DFT results

formula	space group	system	lab value	theory	remark	calculated bandgap energy [eV]
Li$_{5}$SbSe$_{4}$	Immm	-	-	r2SCANh	-	1.64
UO3	Cmmm	-	UO3 (phase not stated): band gap = 2.3 eV	DFT-r2SCAN	-	1.86
ordered BaAs$_{0.5}$P$_{2.5}$	Cm	-	-	DFT-r2SCAN	-	0.00
defect chalcopyrite HgAl$_{2}$S$_{4}$	-	start: r²SCAN	-	GW (G₀W₀@r2SCAN)	-	3.74
CrHfS$_{3}$	Pna2$_{1}$	-	-	DFT-r2SCAN	-	0.22
(C4H8S2)(Br2)	C2/m	-	-	DD-r2SCANH with spin-orbit coupling	-	3.19
Zr$_{3}$Ti$_{3}$CoZn$_{2}$	P-62m	-	-	DFT-PBE	-	0.00
EuB$_{2}$C$_{2}$	I4/mcm	-	-	DFT-PBE	-	0.00
K$_{2}$AgRhCl$_{6}$	P2$_{1}$/c	-	-	HSEsol	-	2.60
NaMgI$_{3}$	C2/m	-	-	DFT-HSE06	-	4.25
CsZrBr$_{3}$	P-6m2	-	-	r2SCAN+rVV10	-	0.20
BaPtP	P213	-	band gap = 0 eV (a metal, no gap)	DFT-PBE	-	0.00
Ni$_{2}$B (dinickel boride)	I4/mcm	-	band gap = 0 eV (metallic, no gap)	DFT-PBE	-	0.00
Rb$_{2}$ZnCrF$_{6}$	P4/mbm	-	-	r2SCAN+U	-	1.38
CaVOS$_{2}$	P-1	-	-	DFT-r2SCAN	-	0.18
hexagonal lithium peroxide	-	-	optical gap = 3.0 eV (powder, 295 K, UV/Vis diffuse reflectance)	DFT-HSE06	-	4.45
AlSiCN	P3m1	-	-	DFT-r2SCAN	-	1.40
NaBaN	P4/nmm	-	-	DFT-HSE06	-	0.61
MnTlAs	P4/nmm	-	-	r2SCAN+rVV10	-	0.00
NiCr3O6	R3	-	-	r2SCAN+rVV10	-	0.13
ScNbOs$_{2}$	Fm-3m	-	-	DFT-r2SCAN	-	0.00
Ba$_{2}$SbBr	Fm-3m	-	-	HSEsol	-	1.56
ReTeS	F-43m	-	-	DFT-HSE06	-	0.61
ZrTi2S6	P-31m	-	-	DFT-HSE06	-	0.94
In$_{2}$ZrCl$_{6}$	Fm-3m	-	-	r2SCAN+rVV10	-	3.00
SrCa$_{2}$Br$_{6}$	Pbcn	-	-	HSE06 with spin-orbit coupling	-	5.76
Li$_{6}$Zn$_{5}$O$_{8}$	F222	-	-	DFT-HSE06	-	3.70
ErCl3	R32	-	-	vdW-DF3-opt2	4f levels left out	4.26
BaHg(CO3)2	P21/c	-	-	DD-r2SCANH with spin-orbit coupling	-	6.85
Li$_{4}$CaP$_{2}$	R-3m	-	-	DFT-HSE06	-	1.75
Li$_{8}$Sb$_{2}$O$_{8}$(O$_{2}$)	Pc	-	-	DFT-HSE06	-	3.75
Sr$_{4}$FeO$_{5}$	Pmmm	-	-	r2SCAN+rVV10	-	0.51